Computed values

monoclinic TaTe2 (C2/m, monoclinic), -1.5% uniaxial strain along [100] | PBE+D3(BJ) | average volume per atom 25.0 Å3/atom; vs lab value: unstrained TaTe2 (C2/m): volume = 26.32 Å³/atom (diffraction)
ordered AlAs0.5Sb0.5 (P3m1, trigonal) | HSEsol | computed band gap 0.92 eV